Simulation summary

UCoP2 (P4/nmm, tetragonal) (+2% [001] uniaxial strain) was studied in LDA, where its density of states within about 0.2 eV of the Fermi level equals 1.730 states/eV per atom, its spin polarisation near the Fermi level equals 40.89 % and its largest spin moment on one atom equals 0.828 μB.
Within PBE+U, K2Fe2Si2O7 (P-31m, trigonal) is found to have a net magnetic moment of 0.61 μB/atom.
V6GePb (Pm-3, cubic) (at a pressure of 6 GPa) was studied in LDA, where its density of states within about 0.2 eV of the Fermi level equals 1.536 states/eV per atom.
ordered Ba0.5Sr0.5ZrO3 (Fm-3m, cubic) was studied in PET-OMAD-S (machine-learned potential) (remark: doubtful: the cells may differ in a second way, such as a distortion that only some of them made, so their differences needn't come from the stated change), where its energy relative to the Amm2 order equals 3.506 meV/atom.
Within rVV10, C20H16Br4InS8Se8 (P-1, triclinic) is found to have a density of states within about 0.4 eV of the Fermi level of 0.070 states/eV per atom.
PtAg15 (P-6m2) was studied in GFN1-xTB (tight binding), where its bulk modulus equals 118 GPa.
zeta′-Au5Sn (under biaxial strain of -3% in the (11-20) plane) was studied in r2SCAN, where its strain normal to the (11-20) plane equals 5.518 %.
fluorite CaF2 (+0.5% [111] uniaxial strain) was studied in WC, where its hole mass (harmonic mean over directions) equals 1.959 m_e.
Within PBEsol, AgNi2VS4 (P-42m, tetragonal) (under biaxial strain of +2% in the (001) plane) is found to have a spin polarisation near the Fermi level of -42.77 %, a largest spin moment on one atom of 0.487 μB, a magnetocrystalline anisotropy (positive for an easy axis) of 0.011 meV/atom, a magnetocrystalline anisotropy per volume (positive for an easy axis) of 0.090 MJ/m³, an orbital moment of the most magnetic element of 0.055 μB and an energy relative to the unstrained cell of 4.969 meV/atom.
Within PBEsol, Rb2TiBr4I2 (C2/m) is found to have a lowest optical phonon at the zone centre (negative if imaginary) of 12.23 cm⁻¹.
HfTi2N3 (P2_1/m, monoclinic) was studied in HSE06, where its density of states within about 0.4 eV of the Fermi level equals 0.299 states/eV per atom.
Within r2SCAN, URh2Ge2 (P4/nmm) (remark: not the ground state) is found to have a calculated band gap of 0.00 eV. Experiment gives URh2Ge2 (phase not stated) a band gap of 0 eV (a metal, no gap).
Within revTPSS, AlB3NP3 (Pm, monoclinic) is found to have a density of states within about 0.2 eV of the Fermi level of 0.085 states/eV per atom.
Within B3LYP, Cd4ZnHgS6 (P1) is found to have a calculated band gap of 2.19 eV.
ordered Ta0.25Nb0.75PtSi (Pm, monoclinic) was studied in PBEsol, where its formation energy equals -0.83 eV/atom.
Within HSE03, GaAlBAs3 (Cm, monoclinic) is found to have a volume of 19.5 Å³/atom.
Within SevenNet-l3i5+D3(BJ) (machine-learned potential), Bi4As2O3 (P-3m1) is found to have a bulk modulus of 79 GPa.
BaMgZn2 (R3m, rhombohedral) was studied in PBEsol, where its elastic constant C13 equals 18.06 GPa, its elastic constant C33 equals 41.60 GPa, its elastic constant C44 equals 9.91 GPa, its Poisson's ratio (Hill average) equals 0.285, its longitudinal speed of sound in a polycrystal equals 3.415 km/s and its transverse speed of sound in a polycrystal equals 1.872 km/s.
C4H4TlI3N2 (P-1) (at 4 GPa) was studied in N12, where its calculated smallest direct gap equals 1.443 eV.
Within PBEsol, VMnFeMg (F-43m, cubic) (remark: doubtful) is found to have a net magnetic moment of 0.49 μB/atom.
PtNi2Si4 (R-3m, rhombohedral) was studied in MACE-MPA-0 (machine-learned potential), where its bulk modulus equals 168 GPa.
Within MS2, BaMgF2 (R-3m) (remark: doubtful: it includes the strain energy of another functional's geometry) is found to have a formation energy of -2.60 eV/atom.
CTe2 (Pbcn) (at 0.5 GPa) was studied in MS1, where its hole mass (harmonic mean over directions) equals 0.325 m_e.
B-Ta2O5 (under biaxial strain of -2% in the (100) plane) was studied in r2SCAN, where its calculated smallest direct gap equals 3.741 eV. Measurements on unstrained Ta2O5 (Amm2) find a band gap of 4.0 eV (powder, diffuse reflectance).
Cd3Hg2Se4Te (R3m) was studied in optB88-vdW (remark: doubtful: it includes the strain energy of another functional's geometry), where its formation energy equals -0.36 eV/atom.
Within SCAN, TaMo2Si3C6 (P3m1, trigonal) is found to have a density of states within about 0.4 eV of the Fermi level of 0.393 states/eV per atom.
Mg5ZnS4TeSe (Pm, monoclinic) was studied in MN12-SX, where its calculated band gap equals 2.34 eV.
MoV2C (Cmcm, orthorhombic) was studied in PBEsol, where its formation energy equals -0.31 eV/atom.
Within PET-MAD-S 1.6 (machine-learned potential), Sr2MgPBi (P4/mmm, tetragonal) is found to have a volume of 32.7 Å³/atom.
Mg3PdGa3Sn2 (P-62m, hexagonal) was studied in PET-MAD-S 1.6 (machine-learned potential), where its volume equals 20.2 Å³/atom.
CaIn2GeO6 (R3) (R3 order with 60% unlike pairs) was studied in MACE-MPA-0 (machine-learned potential), where its bulk modulus equals 96 GPa.
Bi2Sn3Sb6 (R3m) (at 2 GPa) was studied in HSE06, where its calculated band gap equals 0.00 eV.